When Cu₂InAlO₄ (space group No. 12) is calculated with PBE, the lattice constant a is 11.65 Å, the lattice constant b is 3.097 Å, the lattice constant c is 5.490 Å and the β of the conventional cell is 98.23 °. When a (0001) slab of Si₃N₄ (roughly 7 angstroms thick) is calculated with LDA, the ionization potential is 6.2 eV. We ran PBE on the (100) surface of LiBeAs (space group P4/nmm) (7.5 Å film) and found that its surface energy is 0.6 J/m2. When MgZn₄S₄Se (space group No. 160) is calculated with PBEsol, the hole mass (harmonic mean over directions) is 0.404 m_e. When the NbSiC₂ (101̄0) surface (space group No. 186) (5.5 Å thick film) is calculated with r2SCAN, the surface energy is 1.7 J/m2. We ran HSE06@PBE on a neutral Te vacancy (site 5 of 6) in a sheet of Bi3SbTe6 (20-atom cell) (remark: doubtful) and found that its ionization potential is 4.8 eV. We ran HSEsol on the GeSc₂Se₂Te₂ (100) surface (space group No. 44) (8.4 Å thick film) and found that its electron affinity is 3.8 eV. When oxygen at the boron position in AlB2-type ZrB₂ (space group No. 191) (on 1 of 16 sublattice sites) is calculated with r2SCAN, the density of states within about 0.4 eV of the Fermi level is 0.163 states/eV per atom. We ran PBEsol on a neutral Br vacancy (6-fold site) in CsLiBr2 (space group P4/nmm) (32-atom cell, from the pure elements) (remark: doubtful: it includes the strain energy of another functional's geometry) and found that its formation energy is 4.2 eV. When the (11-20) surface of K2Pb2PSb (space group P3m1) (6.7 Å film) is calculated with PBE, the mean distance to the nearest neighbour is 2.979 Å, the distance between the film's outermost nuclei is 5.879 Å and the shortest distance between two atoms is 2.620 Å. We ran PBEsol on the (100) surface of TiTaGe2Si2 (space group C2) (4.2 Å film) and found that its work function is 4.4 eV. We ran PBEsol on a neutral Al vacancy in Al2PSb (space group P-4m2) (32-atom cell, from the pure elements) and found that its formation energy is 2.7 eV. When In₄Ga₄P₂Sb₃As₃ (space group No. 5) is calculated with PBEsol+D3(BJ) (remark: doubtful: it includes the strain energy of another functional's geometry), the formation energy is -0.1 eV/atom. We ran PBEsol on the CuSn₄ (110) surface (space group No. 68) (5.6 Å thick film) and found that its mean distance to the nearest neighbour is 2.662 Å, its distance between the film's outermost nuclei is 4.481 Å and its shortest distance between two atoms is 2.642 Å. When a 2D form of C (space group No. 69) (3-layer) is calculated with r²SCAN+rVV10, the mean distance to the nearest neighbour is 1.418 Å, the height between the outermost atoms is 6.768 Å and the mean spacing of the layers is 3.384 Å. We ran PBE on MgAg₅Cd₄ (space group No. 123) (remark: doubtful: it includes the strain energy of another functional's geometry) and found that its formation energy is -0.1 eV/atom. When W₂Se₃Te (space group No. 156) is calculated with HSE06, the computed widest gap near the Fermi level is 1.194 eV and the computed gap between filled and empty levels is 1.194 eV. We ran PBEsol on Ti₂HgSn (space group No. 47) and found that its bulk modulus is 118 GPa. We ran PBEsol+D3 on InGaS₂ (space group No. 160) and found that its hole mass (harmonic mean over directions) is 0.273 m_e. We ran r²SCAN+rVV10 on a (001) slab of SiO₂ (roughly 7 angstroms thick) and found that its electron affinity is 4.4 eV. When the SnHfS₃ (010) surface (space group No. 62) (5.5 Å thick film) is calculated with LDA, the ionization potential is 5.9 eV. When WAlN₂ (space group No. 8) is calculated with PET-OMat-S (machine-learned potential), the volume is 10 Å³/atom. We ran SevenNet-0 (machine-learned potential) on perovskite YTiO3 (space group Pnma) and found that its volume is 12 Å³/atom. In the lab, it shows a volume of 11.55 Å³/atom (293 K, diffraction). When a 2D form of TiSSe (space group No. 164) (4-layer) is calculated with PET-MAD-S 1.6 (machine-learned potential) (remark: doubtful: it includes the strain energy of another functional's geometry), the cleavage energy is -0.1 J/m2.